Formula & Space group & Case & Theory & Remark & Result & experimental value \\
\hline
In$_4$Al$_3$N$_2$As$_5$ & R3m, no. 160 & - & PBEsol & - & mean atomic volume 21.9 A^3/atom & - \\
LiInGeSe$_4$ & I-4, no. 82 & - & r2SCAN50 & - & theoretical lowest direct bandgap 4.889 eV & - \\
Y$_2$CoCu & P4/mmm, no. 123 & - & PBEsol & not the ground state & N(E) within ~0.2 eV of E$_F$ 0.760 states/eV per atom; average v$_F$ 4.203 10⁵ m/s; near-E$_F$ spin polarization -7.18 %; modulus of rigidity (Hill average) 36.22 GPa; Hill-averaged Young's modulus 94.90 GPa; elastic stiffness constant C$_{11}$ 138.8 GPa & - \\
PdRu6Sn4 & P3m1 & - & r2SCAN & - & N(E) within ~0.4 eV of E$_F$ 0.696 states/eV per atom; near-E$_F$ spin polarization -8.30 %; largest local spin magnetic moment μ$_{spin}$ 1.565 μ_B & - \\
LaYO3 & R-3 & - & HSE06 & - & CBM effective mass 0.55 m0 & - \\
Mn$_2$Ni$_3$Zn & P-3m1, no. 164 & - & PET-OMat-S (machine-learned potential) & - & formation energy -0.14 eV per atom & - \\
3C-SiC & F-43m & -1% biaxial strain in the (111) plane & PET-OMAD-S (machine-learned potential) & - & strain energy per atom 3.672 meV/atom; half-trace of the in-plane stress tensor (compression negative) -5.801 GPa & - \\
Fe2Pt3Pd7 & C2/m & +3.6% shear strain between [010] and [100] & PBEsol & - & magnetic moment per atom 0.76 μ_B/atom & - \\
SrBa$_3$Ti$_4$O$_{12}$ & Amm2, no. 38 & - & PBEsol & - & CBM effective mass 0.58 m0 & - \\
InBiS$_2$ & R-3m, no. 166 & +0.8% isotropic strain within the (0001) plane & r2SCAN+rVV10 & - & N(E) within ~0.2 eV of E$_F$ 0.136 states/eV per atom & - \\
YLu$_5$Ru$_4$Ni$_2$ & I4/mmm, no. 139 & - & r2SCAN+SOC & - & theoretical energy band gap 0.00 eV & - \\
fcc Ar & Fm-3m & at 4 GPa & rVV10 & - & mean atomic volume 25.5 A^3/atom & - \\
Sr$_6$TeS$_4$Se & C2/m, no. 12 & at a pressure of 1 GPa & PET-OMat-S (machine-learned potential) & - & mean atomic volume 29.4 A^3/atom & - \\
Sc$_6$SiTe$_4$S & C2/m, no. 12 & - & PBEsol & without LO-TO splitting & highest phonon wavenumber at q = 0 (without LO–TO splitting) 387 1/cm & - \\
CrPt3 & P63/mmc & spins parallel & r2SCAN & - & magnetic moment per atom 0.75 μ_B/atom & CrPt3 (Pm-3m): net moment = 0.63 μB/atom (from the magnetisation, on an annealed alloy) \\
molysite (FeCl3) & R-3 & - & r2SCAN+SOC & not the ground state & magnetic moment per atom 1.25 μ_B/atom & - \\
Ru$_4$FeAl$_3$ & P4/mmm, no. 123 & - & r2SCAN & - & mean atomic volume 13.1 A^3/atom & - \\
V3Pd2Pt & P4/mmm & +2.4% uniaxial strain along [110] & mBEEF & - & theoretical energy band gap 0.00 eV & - \\
CoTeBr & P2$_1$/m, no. 11 & - & r2SCAN+rVV10 & - & CBM effective mass 0.55 m0 & - \\
Zr$_2$NiRu & Pmc2$_1$, no. 26 & - & r2SCAN & - & density 8.228 g/cc; ⟨d$_{NN}$⟩ 2.593 Å; lattice parameter a 4.347 Å; b-axis length 5.151 Å; c-axis lattice parameter 6.169 Å; mean distance d$_{avg}$ of the 9 nearest atoms from the Ru site 2.765 Å & - \\
UCo$_4$Sn & F-43m, no. 216 & under uniaxial strain of +1% in the [111] direction & r2SCAN & - & mean atomic volume 13.7 A^3/atom & - \\
BaMn$_2$Pb$_2$ & I4/mmm, no. 139 & - & HSE06 & doubtful: it includes the strain energy of another functional's geometry & formation energy -0.26 eV per atom & - \\
MAX-phase Ti$_2$GaC & - & +3% isotropic strain within the (11-20) plane & SevenNet-0 (machine-learned potential) & - & mean atomic volume 14.3 A^3/atom & - \\
C14H4S12 & P21 & -0.8% uniaxial strain along [100] & HSE06+D3 & - & lattice parameter a 6.433 Å; b-axis length 18.23 Å; c-axis lattice parameter 9.026 Å; density 1.851 g/cc; ⟨d$_{NN}$⟩ 1.432 Å; min. S–1NN distance 1.730 Å & - \\
NbPd$_2$Al & P6$_3$/mmc, no. 194 & - & AM05 & - & N(E) within ~0.2 eV of E$_F$ 0.682 states/eV per atom & - \\
MnAu9Co2 & P4/mmm & - & PBEsol & - & formation energy 0.17 eV per atom & - \\
Pd8Ag & I4/mmm & - & PET-OMat-S (machine-learned potential) & - & formation energy 0.03 eV per atom & - \\
MgCdZn2O4 & Pmm2 & - & TASK & doubtful & hole effective mass (harmonic mean over directions) 0.965 m0 & - \\
CoCuAl3 & I4mm & - & PBEsol & - & formation energy -0.30 eV per atom & - \\
ZnCuSn$_2$O$_6$ & R3, no. 146 & - & LDA & - & N(E) within ~0.2 eV of E$_F$ 0.442 states/eV per atom; near-E$_F$ spin polarization -99.50 %; largest local spin magnetic moment μ$_{spin}$ 0.600 μ_B & - \\
Pd$_9$NiAg$_2$ & P4/mmm, no. 123 & -2% isotropic strain within the (001) plane & PBEsol & - & out-of-plane strain normal to (001) 2.838 % & - \\
Hg$_6$S$_2$SeTe$_3$ & Pmmm, no. 47 & - & r2SCAN & - & N(E) within ~0.4 eV of E$_F$ 0.421 states/eV per atom & - \\